Q: What does HSE06 give for Ga$_{2}$FeSi (space group P6$_{3}$/mmc) (-3.6% (0001) biaxial strain, out-of-plane dimension fixed)?
A: The density of states within about 0.2 eV of the Fermi level is 0.260 states/eV per atom, the energy relative to the unstrained cell is 53.21 meV/atom and the mean in-plane stress, positive in tension is -19.72 GPa.

Q: What does r2SCAN+D3(BJ) give for InCu2SiS4 (space group I-42m)?
A: The density of states within about 0.2 eV of the Fermi level is 0.233 states/eV per atom.

Task: estimate the r2SCAN result for TaTiN (space group P4/nmm).
Answer: density of states within about 0.2 eV of the Fermi level 0.421 states/eV per atom, Drude plasma energy (mean over directions) 3.679 eV, Drude plasma energy (in the basal plane) 4.087 eV, resistivity times mean free path, ρλ (mean over directions) 16.74 10⁻¹⁶ Ω m², resistivity times mean free path, ρλ (in the basal plane) 14.07 10⁻¹⁶ Ω m² and resistivity times mean free path, ρλ (along c) 26.96 10⁻¹⁶ Ω m²

Q: What does PBEsol+SOC give for AgNiMg$_{2}$ (space group P4/mmm)?
A: The density of states within about 0.2 eV of the Fermi level is 0.464 states/eV per atom.

Task: estimate the r2SCAN+SOC result for AlPtTi (space group P6$_{3}$/mmc).
Answer: density of states within about 0.2 eV of the Fermi level 0.615 states/eV per atom

Q: What does HSE06 give for MgTiRu2 (space group P4/mmm)?
A: The density of states within about 0.2 eV of the Fermi level is 0.594 states/eV per atom and the mean Fermi velocity is 5.607 10⁵ m/s.

Q: What does r2SCAN+rVV10 give for CdNi$_{2}$Sr (space group R$\bar{3}$m)?
A: The density of states within about 0.2 eV of the Fermi level is 0.561 states/eV per atom.

Task: estimate the HISS result for TaVMo2 (space group Cmmm).
Answer: density of states within about 0.2 eV of the Fermi level 0.616 states/eV per atom and mean Fermi velocity 5.994 10⁵ m/s

Q: What does LAK give for Ta4InC2P (space group P-6m2)?
A: The density of states within about 0.2 eV of the Fermi level is 0.373 states/eV per atom.

Task: estimate the HSE06 result for AuMo$_{7}$ (space group P4/mmm).
Answer: density of states within about 0.2 eV of the Fermi level 0.702 states/eV per atom

Task: estimate the r2SCAN result for Al$_{4}$Ru$_{5}$W (space group P4/mmm).
Answer: density of states within about 0.2 eV of the Fermi level 0.705 states/eV per atom

Q: What does TPSS give for AgYAs (space group P6$_{3}$/mmc)?
A: The density of states within about 0.2 eV of the Fermi level is 0.544 states/eV per atom.

Task: estimate the PBEsol result for AlTaZrC (space group P$\bar{3}$m1).
Answer: density of states within about 0.2 eV of the Fermi level 0.331 states/eV per atom, shear modulus (Hill average) 112.3 GPa, Young's modulus (Hill average) 273.4 GPa, energy relative to the P63mc structure 38.29 meV/atom, Poisson's ratio (Hill average) 0.218 and longitudinal speed of sound in a polycrystal 6.104 km/s

Task: estimate the LAK result for WC-type NbN (space group P$\bar{6}$m2) (+3.6% [11$\bar{2}$0]/[0001] shear strain).
Answer: density of states within about 0.2 eV of the Fermi level 0.066 states/eV per atom, energy relative to the unstrained cell 9.536 meV/atom and shear stress 7.604 GPa

Task: estimate the HSE06 result for Cu$_{4}$Ti$_{3}$ (space group I4/mmm) ([001] axis strained by +1%, remaining dimensions unchanged).
Answer: density of states within about 0.2 eV of the Fermi level 0.309 states/eV per atom, spin polarisation near the Fermi level -3.24 %, largest spin moment on one atom 0.581 μB, energy relative to the unstrained cell 0.838 meV/atom and uniaxial stress, positive in tension 1.998 GPa
Experiment gives unstrained Cu4Ti3 (I4/mmm) an ordered moment of 0.17 μB (single crystal, for Ti, 5 K, single-crystal neutron diffraction).

Task: estimate the mTASK result for Co$_{3}$FeCa$_{2}$Si$_{2}$P$_{2}$ (space group C2) (biaxially strained by -2.4% in the (001) plane).
Answer: density of states within about 0.2 eV of the Fermi level 0.404 states/eV per atom

Task: estimate the r2SCAN result for AuVZr (space group P4/nmm) (2.5 GPa).
Answer: density of states within about 0.2 eV of the Fermi level 0.981 states/eV per atom

Q: What does mBEEF give for C15 V$_{2}$Ta (-2% [110] uniaxial strain)?
A: The density of states within about 0.2 eV of the Fermi level is 1.387 states/eV per atom, the energy relative to the unstrained cell is 1.458 meV/atom and the uniaxial stress, positive in tension is -2.293 GPa.

Task: estimate the WC result for In2AlNSb2 (space group I-4m2).
Answer: density of states within about 0.2 eV of the Fermi level 0.268 states/eV per atom

Q: What does PBEsol give for Cu3Rh2Pt (space group P3m1) (on the lattice of Ru3Rh2Pt)?
A: The density of states within about 0.2 eV of the Fermi level is 1.180 states/eV per atom, the spin polarisation near the Fermi level is -8.00 %, the largest spin moment on one atom is 0.301 μB, the Drude plasma energy (mean over directions) is 5.621 eV, the Drude plasma energy (in the basal plane) is 6.149 eV and the Drude plasma energy (along c) is 4.377 eV.

Q: What does PBEsol give for ZrTi2Si6 (space group C222)?
A: The density of states within about 0.2 eV of the Fermi level is 0.428 states/eV per atom, the shear modulus (Hill average) is 111.9 GPa, the Young's modulus (Hill average) is 268.2 GPa, the Poisson's ratio (Hill average) is 0.198, the longitudinal speed of sound in a polycrystal is 8.162 km/s and the transverse speed of sound in a polycrystal is 5.007 km/s.

Q: What does PBEsol give for Cu$_{4}$NbMg (space group F$\bar{4}$3m) (constrained to the MgZrCu$_{4}$ lattice)?
A: The density of states within about 0.2 eV of the Fermi level is 0.861 states/eV per atom, the Drude plasma energy (mean over directions) is 3.222 eV and the resistivity times mean free path, ρλ (mean over directions) is 13.48 10⁻¹⁶ Ω m².

Task: estimate the r2SCAN+rVV10 result for Pd$_{2}$NiTi (space group P4/mmm) (6 GPa).
Answer: density of states within about 0.2 eV of the Fermi level 0.396 states/eV per atom and mean Fermi velocity 2.442 10⁵ m/s

Task: estimate the HSE06 result for Zn$_{2}$TiZrSi$_{4}$ (space group P4mm) (constrained to the ZrTiCu$_{2}$Si$_{4}$ lattice).
Answer: density of states within about 0.2 eV of the Fermi level 0.266 states/eV per atom

Task: estimate the rMS-RPBEl result for Hf$_{5}$Si (space group R32) (constrained to the Ti$_{5}$Si lattice).
Answer: density of states within about 0.2 eV of the Fermi level 0.677 states/eV per atom

Task: estimate the vdW-DF3-opt1 result for Ru$_{2}$V (space group Immm).
Answer: density of states within about 0.2 eV of the Fermi level 1.398 states/eV per atom and mean Fermi velocity 3.364 10⁵ m/s

Task: estimate the LDA result for WCo3Si4 (space group R3).
Answer: density of states within about 0.2 eV of the Fermi level 0.725 states/eV per atom

Q: What does r2SCAN+rVV10 give for GaAu$_{2}$Ni (space group Pmmm)?
A: The density of states within about 0.2 eV of the Fermi level is 0.543 states/eV per atom and the mean Fermi velocity is 5.509 10⁵ m/s.

Task: estimate the r2SCAN+SOC result for HfSi (space group Fm$\bar{3}$m).
Answer: density of states within about 0.2 eV of the Fermi level 0.204 states/eV per atom, mean Fermi velocity 4.139 10⁵ m/s, Drude plasma energy (mean over directions) 1.976 eV and resistivity times mean free path, ρλ (mean over directions) 56.12 10⁻¹⁶ Ω m²

Q: What does vdW-DF2 give for TaNbC (space group P2$_{1}$/m)?
A: The density of states within about 0.2 eV of the Fermi level is 0.307 states/eV per atom.

Q: What does PBEsol give for Nb$_{4}$WTa (space group Cmmm)?
A: The density of states within about 0.2 eV of the Fermi level is 1.160 states/eV per atom, the shear modulus (Hill average) is 47.43 GPa, the Young's modulus (Hill average) is 132.1 GPa, the Poisson's ratio (Hill average) is 0.393, the longitudinal speed of sound in a polycrystal is 4.755 km/s and the transverse speed of sound in a polycrystal is 1.998 km/s.

Q: What does optB88-vdW give for Ru$_{5}$TaSi$_{4}$ (space group P4/mmm)?
A: The density of states within about 0.2 eV of the Fermi level is 0.398 states/eV per atom.